Formula, Space group, Case, Method, Result, experiment
MgTe, Fm-3m, -, PBEsol, ρ 4.896 g/cm3; mean NN distance 2.953 Å; a-axis lattice constant 5.907 Å; shortest distance between magnesium and a neighbouring atom 2.953 Å, "MgTe (wurtzite, P63mc): density 3.85 g/cm³"
NbSnS₂Se₂, Cm, +3.6% shear strain between [010] and [100], r2SCAN+rVV10, density of states N(E) averaged over approximately EF ± 0.2 eV 0.377 states/eV per atom, -
WMoS₄, -, "two-dimensional structure, -2% biaxial strain in its plane", PBE, electron affinity χ 3.95 eV, -
Cd₂Zn₂Se₃Te, Pmm2, +2.4% shear strain between [001] and [010], GLLB-SC, calculated direct band gap 0.981 eV, -
NbGa3, I4/mmm, -, PBE, minimum optical phonon frequency ω_min at the Γ point (imaginary modes negative) 85.49 cm^-1, -
rocksalt hafnium nitride, Fm3̄m, -, r²SCAN, K0 292 GPa, bulk modulus 260 GPa
RuNi₃, Pmmn, +3.38% shear strain between [001] and [100], TPSS, calculated bandgap 0.00 eV, -
zirconium tetraiodide, P4̄3m, -2% biaxial strain in the (001) plane, LDA, hole eff. mass (directional harmonic avg.) 0.888 mₑ; elastic strain energy 2.109 meV per atom; avg. in-plane stress (+ = tension) -0.380 GPa, -